Simulation summary

Compound  Space group  System  Method  Remark  Result  observed
rhombohedral ZnGeCSe  R3m  -  PBE  -  DOS near E_F (about ±0.4 eV) 0.051 states/eV per atom  -
B11 AgZr  -  -  r2SCAN  -  DOS near E_F (about ±0.4 eV) 0.523 states/eV per atom  -
fluorite-type scandium(II) hydride  -  -  r2SCAN  -  DOS near E_F (about ±0.4 eV) 0.225 states/eV per atom  -
tetragonal Mg4BaSi3  P4/mmm  neutral Mg self-interstitial (Mg_i), periodic cell with 32 atoms  MS2  -  DOS near E_F (about ±0.4 eV) 0.160 states/eV per atom  -
rhombohedral silver tin diselenide  R-3m  -  LDA  -  DOS near E_F (about ±0.4 eV) 0.238 states/eV per atom  -
TiFe6Ge6  P6/mmm  -  r2SCAN  -  DOS near E_F (about ±0.4 eV) 0.474 states/eV per atom; spin polarization near the Fermi level -16.03 %; largest atomic spin magnetic moment 2.442 μ_B  ordered moment 1.68 μB (for Fe, 2 K, powder neutron diffraction)
ReMoO6  P4mm  V substituting for Mo, 1 in 4  r2SCAN  -  DOS near E_F (about ±0.4 eV) 0.162 states/eV per atom  -
1T-titanium disulphide  P-3m1  neutral S on the Ti site (STi), periodic cell with 27 atoms  PBE+D3(BJ)  doubtful  DOS near E_F (about ±0.4 eV) 0.189 states/eV per atom  -
Ta3WSi2  C2  -  PBE  doubtful: the average over energy may be far from the value at the Fermi level itself, and can even change the other way  DOS near E_F (about ±0.4 eV) 0.637 states/eV per atom  -
GeSi4C  P3m1  -  r2SCAN  -  DOS near E_F (about ±0.4 eV) 0.050 states/eV per atom  -
rhombohedral Ti2NP  R-3m  Se-on-P substitution (SeP), Se doping level: 14.3%  optB88-vdW  doubtful: the average over energy may be far from the value at the Fermi level itself, and can even change the other way  DOS near E_F (about ±0.4 eV) 0.457 states/eV per atom  -
orthorhombic Pt3Cu2Ca  Cmmm  -  PBEsol  -  DOS near E_F (about ±0.4 eV) 0.612 states/eV per atom; E_mix (ref. CaCu5 and CaPt5, both P6/mmm) -82.31 meV/atom  -
trigonal TiZr2N3  P-3m1  neutral N vacancy (VN) (next to 6 Zr), periodic cell with 24 atoms  PBEsol  -  DOS near E_F (about ±0.4 eV) 0.390 states/eV per atom  -
hexagonal MgLi11  P-6m2  neutral B interstitial (B_i), periodic cell with 48 atoms  PBE  -  DOS near E_F (about ±0.4 eV) 0.427 states/eV per atom  -
tetragonal BiInPd2Au4  P4/mmm  -  PBE  -  DOS near E_F (about ±0.4 eV) 0.401 states/eV per atom  -
simple cubic germanium  -  substitutional Si (SiGe), substitution level 1/32  PBE  -  DOS near E_F (about ±0.4 eV) 0.478 states/eV per atom  -
cubic Laves phase Pd2Sr  -  -  r2SCAN  -  DOS near E_F (about ±0.4 eV) 0.378 states/eV per atom  -
cubic platinum  Fm-3m  -  PW91  doubtful  DOS near E_F (about ±0.4 eV) 1.557 states/eV per atom  -
trigonal zirconium(IV) telluride  P-3m1  neutral Zr vacancy (VZr), biaxially strained by +1% in the (0001) plane, cell of 27 atoms  PBE+D3(BJ)  -  DOS near E_F (about ±0.4 eV) 0.355 states/eV per atom  -
trigonal niobium disilicide  P3112  Ge-on-Si substitution (GeSi), substitution level 1/18  PBEsol  -  DOS near E_F (about ±0.4 eV) 0.327 states/eV per atom  -
monoclinic TiHf4CN4  Cm  neutral C on the N site (CN) (site 4 of 4), periodic cell with 30 atoms  PBE  -  DOS near E_F (about ±0.4 eV) 0.262 states/eV per atom  -
hexagonal Pt6RhIr  P-6m2  neutral Pt vacancy (VPt) (site 1 of 2), periodic cell with 24 atoms  PBE  doubtful: the cells may differ in a second way, such as a distortion that only some of them made, so their differences needn't come from the stated change  DOS near E_F (about ±0.4 eV) 1.210 states/eV per atom  -
monoclinic Ti5C2N3  C2/m  O-on-C substitution (OC), substitution level 1/6  PBEsol  -  DOS near E_F (about ±0.4 eV) 0.349 states/eV per atom  -
MAX-phase GaMo2C  -  Sn-on-Ga substitution (SnGa), +1.2% biaxial strain in the (0001) plane (indexed on the ordered cell), 25% Sn doping  LDA (VWN)  -  DOS near E_F (about ±0.4 eV) 0.602 states/eV per atom  -